Simulation summary

| compound | symmetry | case | theory | result | experiment |
|---|---|---|---|---|---|
| Cs2CdS2 | Ibam | - | HSE06 | a-axis lattice constant 7.489 Å; unit-cell edge length b 13.96 Å; c-axis lattice parameter 6.788 Å | - |
| Sc2Fe2CSn2 | C2/m | - | r²SCAN | a-axis lattice constant 11.20 Å; unit-cell edge length b 3.371 Å; c-axis lattice parameter 7.421 Å; ρ 6.221 g/cc; average nearest-neighbor distance 2.251 Å; ∠(a, c) of the conventional cell 120.8 degrees | - |
| awaruite (Ni3Fe) | - | substitutional Zn on the Fe site (Zn_Fe), 1 in 8 | r²SCAN | a-axis lattice constant 3.515 Å; average of the 12 shortest interatomic distances from the doping site 2.508 Å; lattice volume change on a per-atom basis 0.113 % | - |
| CsPdO6I | P312 | - | HSE06 | a-axis lattice constant 5.134 Å; c-axis lattice parameter 6.885 Å; ρ 4.884 g/cc; average nearest-neighbor distance 2.028 Å; shortest interatomic distance 1.887 Å | - |
| Zr3RuAl3Ge2 | P31m | - | r²SCAN | a-axis lattice constant 6.663 Å; c-axis lattice parameter 4.057 Å | - |
| Ni6Zn2C | P4/mmm | substitutional B on the C site (B_C), 1 in 4 | PBEsol | a-axis lattice constant 3.718 Å; c-axis lattice parameter 6.873 Å; average of the 6 shortest interatomic distances from the doping site 1.886 Å; lattice volume change on a per-atom basis 0.362 % | - |
| Ni2B | I4/mcm | substitutional Hf on the Ni site (Hf_Ni), 1 in 16 | r²SCAN | a-axis lattice constant 5.010 Å; c-axis lattice parameter 4.298 Å; average of the 15 shortest interatomic distances from the doping site 2.559 Å; lattice volume change on a per-atom basis 5.412 % | - |
| ordered SnS1.5Se0.25Te0.25 | P3m1 | substitutional Ta on the Sn site (Ta_Sn) (site 4 of 4), 1 in 16 | r2SCAN+D3(BJ) | a-axis lattice constant 3.729 Å; c-axis lattice parameter 24.26 Å; average of the 6 shortest interatomic distances from the doping site 2.488 Å; lattice volume change on a per-atom basis -0.364 % | - |
| BiAs3Se6 | P2_1/m | substitutional Br on the Se site (Br_Se) (site 2 of 6), 1 in 24 | r²SCAN | a-axis lattice constant 11.94 Å; unit-cell edge length b 3.910 Å; c-axis lattice parameter 12.21 Å; average of the 3 shortest interatomic distances from the doping site 2.930 Å; lattice volume change on a per-atom basis 0.164 % | - |
| LaZnIn | P31m | Al substituting for Zn (next to 3 In and 6 La), 1 in 9 | r²SCAN | a-axis lattice constant 7.592 Å; c-axis lattice parameter 4.552 Å; average of the 9 shortest interatomic distances from the doping site 3.138 Å; lattice volume change on a per-atom basis 0.685 % | - |
| CdZn2Te3 | Cc | substitutional Tl on the Cd site (Tl_Cd), 1 in 6 | r²SCAN | a-axis lattice constant 7.695 Å; unit-cell edge length b 13.38 Å; c-axis lattice parameter 7.664 Å; average of the 4 shortest interatomic distances from the doping site 3.015 Å; lattice volume change on a per-atom basis 1.357 % | - |
| InGa2As3 | Pmm2 | - | r²SCAN | a-axis lattice constant 4.107 Å; unit-cell edge length b 12.35 Å; c-axis lattice parameter 5.818 Å | - |
| Ti2GaC MAX phase | P63/mmc | Hf substituting for Ti, 1 in 16 | r²SCAN | a-axis lattice constant 3.083 Å; c-axis lattice parameter 13.39 Å; average of the 3 shortest interatomic distances from the doping site 2.214 Å; lattice volume change on a per-atom basis 1.246 % | - |
| InAl2As2Sb | I-4m2 | - | r²SCAN | a-axis lattice constant 4.225 Å; c-axis lattice parameter 18.00 Å | - |
| perovskite KTaO3 | - | - | HSE06 | a-axis lattice constant 3.986 Å | a = 3.989 Å (single crystal) |
| orthorhombic TlBr | - | - | r2SCAN+rVV10 | a-axis lattice constant 4.313 Å; unit-cell edge length b 12.24 Å; c-axis lattice parameter 4.979 Å | - |
| MgRh4Zn2Ge | P4/mmm | - | r²SCAN | a-axis lattice constant 4.246 Å; c-axis lattice parameter 6.044 Å | - |
| Sr3Au3Al2 | P2_1/m | substitutional Ag on the Au site (Ag_Au) (8-fold site), 1 in 12 | r²SCAN | a-axis lattice constant 4.581 Å; unit-cell edge length b 15.26 Å; c-axis lattice parameter 6.359 Å; average of the 2 shortest interatomic distances from the doping site 2.858 Å; lattice volume change on a per-atom basis 0.636 % | - |
| CdZn5S4Te2 | P3m1 | substitutional Se on the Te site (Se_Te) (site 1 of 2), 1 in 8 | r²SCAN | a-axis lattice constant 4.026 Å; c-axis lattice parameter 19.84 Å; average of the 4 shortest interatomic distances from the doping site 2.450 Å; lattice volume change on a per-atom basis -1.029 % | - |
| Ti3Ni3GeSi2 | P-62m | - | r²SCAN | a-axis lattice constant 6.092 Å; c-axis lattice parameter 3.705 Å; ρ 6.253 g/cc; average nearest-neighbor distance 2.413 Å; shortest interatomic distance 2.306 Å | - |
| La2Rh3Ge | R-3m | substitutional As on the Ge site (As_Ge), 1 in 4 | r²SCAN | a-axis lattice constant 5.718 Å; c-axis lattice parameter 12.05 Å; average of the 6 shortest interatomic distances from the doping site 2.616 Å; lattice volume change on a per-atom basis -0.091 % | - |
| TaIr | Pmma | substitutional Mg on the Ir site (Mg_Ir) (site 1 of 2), 1 in 12 | r²SCAN | a-axis lattice constant 13.82 Å; unit-cell edge length b 2.868 Å; c-axis lattice parameter 4.834 Å; average of the 12 shortest interatomic distances from the doping site 2.849 Å; lattice volume change on a per-atom basis 0.696 % | - |
| ordered Hf1.5Zr0.5Rh | P4/mmm | - | r²SCAN | a-axis lattice constant 3.281 Å; c-axis lattice parameter 10.54 Å | - |
| Ti5Te4 | I4/m | substitutional Co on the Ti site (Co_Ti) (7-fold site), 1 in 15 | r²SCAN | a-axis lattice constant 10.25 Å; c-axis lattice parameter 3.783 Å; average of the 7 shortest interatomic distances from the doping site 2.630 Å; lattice volume change on a per-atom basis 1.840 % | - |
| Ti3Co5 | Cmmm | - | PBEsol | a-axis lattice constant 6.410 Å; unit-cell edge length b 7.618 Å; c-axis lattice parameter 3.852 Å | - |
| InGa4Al | C2/m | - | PBEsol | a-axis lattice constant 6.865 Å; unit-cell edge length b 4.806 Å; c-axis lattice parameter 7.161 Å; ρ 5.994 g/cc; average nearest-neighbor distance 2.685 Å; ∠(a, c) of the conventional cell 99.37 degrees | - |
| Tl2CdGeSe4 | I-42m | - | r²SCAN | a-axis lattice constant 8.107 Å; c-axis lattice parameter 6.788 Å | a = 8.014, c = 6.723 Å (powder X-ray diffraction) |
| Sc2Cu2In | P4/mbm | substitutional Ni on the Cu site (Ni_Cu), 1 in 12 | r²SCAN | a-axis lattice constant 7.220 Å; c-axis lattice parameter 3.413 Å; average of the 9 shortest interatomic distances from the doping site 2.691 Å; lattice volume change on a per-atom basis -0.679 % | - |
| BaPdZnAl | R3m | - | r²SCAN | a-axis lattice constant 4.386 Å; c-axis lattice parameter 17.92 Å; ρ 5.609 g/cc; average nearest-neighbor distance 2.775 Å; shortest interatomic distance 2.551 Å | - |
| 1T-SiTe2 | - | - | r2SCAN+rVV10 | a-axis lattice constant 3.782 Å; c-axis lattice parameter 6.761 Å | - |
| YRuGa5 | P4/mmm | - | r²SCAN | a-axis lattice constant 4.283 Å; c-axis lattice parameter 6.872 Å | - |
| Cd3Se2Te | Imm2 | - | HSE06 | a-axis lattice constant 4.446 Å; unit-cell edge length b 13.34 Å; c-axis lattice parameter 6.272 Å; ρ 5.562 g/cc; average nearest-neighbor distance 2.688 Å; shortest interatomic distance 2.663 Å | - |